When BaMnSb in Pnma, #62 is calculated with PBE, the maximum local spin moment is 3.810 Bohr magnetons.
We ran r²SCAN on InFeTiO4 in Imma, #74 and found that its maximum local spin moment is 3.660 Bohr magnetons.
When Pb2TiTaO6 in P4/mmm, #123 is calculated with TPSS (remark: doubtful), the maximum local spin moment is 0.441 Bohr magnetons.
When LiFe3O2F6 in P21/c, #14 is calculated with r²SCAN, the maximum local spin moment is 4.170 Bohr magnetons.
When Ti2NbVO8 in Immm, #71 (-2.4% biaxial strain in the (010) plane) is calculated with SCAN, the maximum local spin moment is 1.607 Bohr magnetons.
When Ca2Ti2MnO8 in C2/m (+2% biaxial strain in the (001) plane) is calculated with LDA, the maximum local spin moment is 2.871 Bohr magnetons.
We ran PBE on CdCoO2 in P-4m2 (+0.5% uniaxial strain along [110]) and found that its maximum local spin moment is 2.518 Bohr magnetons.
We ran PBE on silver iron oxide (AgFeO2) in Cmcm, #63 and found that its maximum local spin moment is 3.579 Bohr magnetons.
When LuScMn4O8 in C2/m, #12 is calculated with PBEsol (remark: not the ground state; doubtful), the maximum local spin moment is 3.529 Bohr magnetons.
When MnZnHf2O6 in R3, #146 is calculated with PBEsol, the maximum local spin moment is 4.342 Bohr magnetons.
We ran PBE+U on Eu6Ag8Cu15 in Fm-3m, #225 and found that its maximum local spin moment is 6.790 Bohr magnetons.
When Mn2SeTe in P2/m, #10 (-3% uniaxial strain along [001]) is calculated with PBEsol, the maximum local spin moment is 4.213 Bohr magnetons.
We ran PBE+U on MnReO5 in Pnma, #62 and found that its maximum local spin moment is 3.960 Bohr magnetons.
We ran r²SCAN on H4MnO2BrCl in Cm, #8 (+1.5% uniaxial strain along [010]) and found that its maximum local spin moment is 4.562 Bohr magnetons.
We ran r²SCAN on CaMn6O8 in Fm-3m, #225 and found that its maximum local spin moment is 4.120 Bohr magnetons.
We ran PBE on Cd2MnZnSe4 in Cm, #8 (on the lattice of Cd2MnZnS4) and found that its maximum local spin moment is 4.162 Bohr magnetons.
When CdNiCl4 in C2/m, #12 (+1.2% uniaxial strain along [010]) is calculated with r2SCAN+rVV10, the maximum local spin moment is 1.624 Bohr magnetons.
We ran r²SCAN on AgSbCrO4 in Imma, #74 and found that its maximum local spin moment is 3.630 Bohr magnetons.
When Y2MoCrO7 in Imma is calculated with r²SCAN, the maximum local spin moment is 2.930 Bohr magnetons.
Experiment gives unstrained MnPS1.5Se1.5 (alloy, layered rhombohedral, MnPSe3 type, R-3) an ordered moment of 4.37 μB (for Mn, 15 K, neutron magnetic PDF). When Mn2P2S3Se3 in R3, #146 (+1% biaxial strain in the (0001) plane, other dimensions held) is calculated with rev-vdW-DF2, the maximum local spin moment is 4.161 Bohr magnetons, the strain energy is 1.531 meV/atom and the average in-plane stress (σxx + σyy)/2 (tensile > 0) is 1.232 GPa.
We ran PBE0 on H12CrN4Cl2I in C2/m, #12 and found that its maximum local spin moment is 2.968 Bohr magnetons.
We ran HSE06 on CoSnS3 in R3c, #161 (spins ferromagnetic) and found that its maximum local spin moment is 1.277 Bohr magnetons.
We ran PBE on Zr2V3C2N3 in I4mm, #107 (on the lattice of Zr2Nb3C2N3) (remark: doubtful: differences from other cells or methods may come from unequal k-meshes, smearings or other settings) and found that its maximum local spin moment is 0.925 Bohr magnetons.
We ran PBE0 on CsRbMnCl4 in I4mm, #107 (spins alternating (101) planes) and found that its maximum local spin moment is 4.578 Bohr magnetons.
When HfTi2NbO8 in Cmmm, #65 is calculated with r²SCAN, the maximum local spin moment is 0.333 Bohr magnetons.
We ran mBJ on KMgNiO6I in P312, #149 (+2.4% biaxial strain in the (0001) plane) and found that its maximum local spin moment is 1.821 Bohr magnetons.
We ran PBEsol on Hf2TiVO8 in C2/m, #12 (-1.6% biaxial strain in the (001) plane) and found that its maximum local spin moment is 0.947 Bohr magnetons, its strain energy is 5.555 meV/atom and its average in-plane stress (σxx + σyy)/2 (tensile > 0) is -4.575 GPa.
We ran r²SCAN on Eu6AgIn in P-6m2, #187 and found that its maximum local spin moment is 7.197 Bohr magnetons.
We ran LDA on MnFe2Al in I4/mmm and found that its maximum local spin moment is 2.029 Bohr magnetons.
When Ba4Cr3SnO12 in C2/m is calculated with r²SCAN, the maximum local spin moment is 2.170 Bohr magnetons.
We ran r²SCAN on Fe3B2O6 in Pnnm, #58 and found that its maximum local spin moment is 3.650 Bohr magnetons.
In experiments on Ba2NiMoO6 (Fm-3m), the ordered moment is 2.04 μB (for Ni, neutron powder diffraction). We ran PBE on double perovskite Ba2NiMoO6 in Fm-3m and found that its maximum local spin moment is 1.605 Bohr magnetons.